Simulation summary

CuIrBa2 (space group R3m, no. 160), at 0.5 GPa; DFT (r2SCAN); lowest optical phonon at the zone centre (negative if imaginary) 56.37 cm⁻¹
Ga4Co3Mn (space group P4/mmm, no. 123), +3% uniaxial strain along [001], other dimensions held; PBEsol+SOC; computed band gap 0.00 eV
Al6Ga3ZrHf2 (space group Fmmm, no. 69); hybrid DFT (HSE06); volume 17.3 Å³ per atom
SnGe5Si2 (space group Cmm2), +4.5% biaxial strain in the (001) plane, other dimensions held; GFN1-xTB (tight binding) (remark: without LO-TO splitting); highest zone-center phonon frequency 290 cm⁻¹
fluorite-type Sn2Pt (space group Fm-3m, no. 225); hybrid DFT (HSE06); volume 22.5 Å³ per atom [observed: volume = 22.19 Å³/atom (diffraction)]
Sn3MgSe2Te2 (space group R3m); MS-B86bl (remark: doubtful: it includes the strain energy of another functional's geometry); formation energy -0.45 eV per atom
AlPtLu2 (space group Amm2, no. 38); DFT (PBEsol); Poisson's ratio (Hill average) 0.379; longitudinal speed of sound in a polycrystal 3.312 km/s; transverse speed of sound in a polycrystal 1.463 km/s; elastic Debye temperature 176.7 K
ZnSn2SSe2 (space group P3m1, no. 156); DFT (PBEsol); computed band gap 0.00 eV